First-principles data

Compound  Space group  experimental value  Functional  Result
cesium lanthanum lead fluoride (CsLaPbF6)  P3, trigonal  -  SevenNet-0 (machine-learned potential)  heat of formation -3.2 eV per atom
BS  Fmm2  BS (rhombohedral layered r-BS, R-3m): band gap = 3.1 eV (powder, 300 K, UV-visible absorption spectroscopy)  HSE06+D3  calculated band gap 2.9 eV